compound, space group, case, theory, remark, calculated minimum direct band gap [eV], experiment
TaSbO5, I4mm, -, HSE06, -, 3.790, -
ordered Sn0.25Si0.5Ge0.25O2, C2, -, HSE06, -, 5.297, -
gamma-GaSe, R3m, +3% biaxial strain in the (0001) plane, LDA, doubtful: the gap is so narrow that the bands may be crossed or inverted, 0.068, unstrained GaSe (R3m): band gap = 2.0 eV
ordered Hf0.5Zr0.5SSe, P-3m1, "(0001)-plane biaxial strain: +2%, cell clamped out of plane", r2SCAN, -, 1.384, -